Computed values

According to PBEsol, a substitutional indium impurity at the gold site (next to 9 Au, 1 La and 4 Zn) in Au₇LaZn₅ (C2) (1 out of 14) has a density of states within about 0.4 eV of the Fermi level of 0.362 states/eV per atom.

At the PBEsol level, a substitutional lithium impurity at the boron site in BCuS₂ (I4̄2d) (1 out of 10) shows a computed widest gap near the Fermi level of 1.813 eV and a computed gap between filled and empty levels of 0.000 eV. In experiments on undoped BCuS2 (I-42d), the band gap is 3.61 eV (powder, UV-Vis diffuse reflectance).